| Formula | Symmetry | System | Theory | Remark | Result | experimental value |
|---|---|---|---|---|---|---|
| Co2FeSi | P4/mmm | - | PBEsol+SOC | - | net spin moment 1.0 μB/atom | Co2FeSi (Fm-3m): saturation moment per atom 1.48 μB (1.8 K, SQUID magnetometry) |
| CoHfNiSi2 | Cccm | under biaxial strain of -1.2% in the (001) plane | GGA-PBEsol | - | cell volume per atom 13 A^3/atom | - |
| Se2Y3 | R-3m | - | MS1 | - | ΔHf -1.5 eV/atom | - |
| Y2Mn3OsSi4 | P-4m2 | - | PET-OMat-S (machine-learned potential) | - | incompressibility 137 GPa | - |
| MgHfTiO5 | Cmc21 | +2.4% biaxial strain in the (001) plane, other dimensions held | r²SCAN | - | average nearest-neighbor distance ⟨dNN⟩ 1.970 angstrom; distance from hafnium to the closest atom in its first coordination shell 2.007 angstrom; largest Hf–ligand distance in the first coordination shell 2.217 angstrom | - |
| Br2CaPbSe2Tl2 | R3m | - | DFT-LDA | doubtful: it includes the strain energy of another functional's geometry | ΔHf -1.2 eV/atom | - |
| alpha-Ta | - | under biaxial strain of +1% in the (111) plane | HSE | - | calculated Eg 0.0 eV | unstrained Ta (Im-3m): band gap 0 eV (a metal, no gap) |
| C5Ti2WZr2 | R3m | ε = +2% along [0001], all other strain components zero | r²SCAN | - | density of states within about 0.2 eV of the Fermi energy 0.208 states/eV per atom; strain energy per atom 6.951 meV/atom; stress along the uniaxial loading direction (positive for tension) 9.847 GPa | - |
| C24H12F6 | P-1 | - | vdW-DF-C09 | doubtful: it includes the strain energy of another functional's geometry | ΔHf -0.1 eV/atom | - |
| Mn2CoS2O4 | Cm | - | r2SCAN+rVV10 | - | lattice parameter a 15.36 angstrom; b 2.887 angstrom; unit-cell edge length c 5.246 angstrom; theoretical density 4.240 g/cc; average nearest-neighbor distance ⟨dNN⟩ 1.974 angstrom; β angle of the conventional unit cell 90.87 ° | - |
| GeH4 | C2/c | pressure: 2 GPa | r2SCAN-L | - | conduction-band effective mass 0.50 m_e | - |
| FeNb3Zr | R3m | - | PET-OMat-S (machine-learned potential) | - | wavenumber of the lowest-lying optical phonon at the Brillouin zone centre (negative if imaginary) 144.7 1/cm | - |
| ordered InTe0.5Se0.5 | P3m1 | P3m1 ordered phase, 17% dissimilar pairs | PET-MAD-S 1.6+D3(BJ) (machine-learned potential) | - | ΔHf -0.5 eV/atom | - |
| CoTa2W | R-3m | - | EAM (force field) | - | wavenumber of the lowest-lying optical phonon at the Brillouin zone centre (negative if imaginary) 27.60 1/cm | - |
| Cu4Hg2SiGeS4Se4 | P1 | at 8 GPa | N12-SX | - | calculated Eg 1.3 eV | - |
| ordered NaBa0.5Sr0.25Ca0.25Bi | C2/m | - | SevenNet-0 (machine-learned potential) | - | incompressibility 22 GPa | - |
| Br2CSe4 | Pna21 | pressure: 1 GPa | DD-RSH-CAM | - | calculated smallest valence-to-conduction band gap at the same k-point 2.445 eV | - |
| ordered Sn0.5Ge0.5Se0.5Te0.5 | R3m | - | HSE | - | ΔHf -0.2 eV/atom | - |
| GeSeTe | P21/m | - | DFT-LDA | - | density of states within about 0.2 eV of the Fermi energy 0.125 states/eV per atom | - |
| ordered Mg0.5Zn0.5S0.5Se0.5 | Pm | under biaxial strain of -1.6% in the (001) plane | r²SCAN | - | strain energy per atom 4.102 meV/atom; direction-averaged in-plane stress σip (positive for tension) -1.833 GPa | - |
| AgMoRu5W | Amm2 | under biaxial strain of +2.4% in the (001) plane | r²SCAN | - | largest Ru–ligand distance in the first coordination shell 2.874 angstrom; (001) out-of-plane strain -1.856 % | - |
| CuLa2N3 | Immm | under biaxial strain of -1.2% in the (100) plane | r²SCAN | - | net spin moment 0.1 μB/atom | - |
| W2MoCo3 | Pmm2 | -1.2% biaxial strain in the (010) plane | r²SCAN | - | density of states within about 0.2 eV of the Fermi energy 1.067 states/eV per atom; strain energy per atom 2.842 meV/atom; direction-averaged in-plane stress σip (positive for tension) -3.040 GPa | - |
| O6P4S | P21/c | pressure: 3 GPa | rMGGAC | - | conduction-band effective mass 1.22 m_e | - |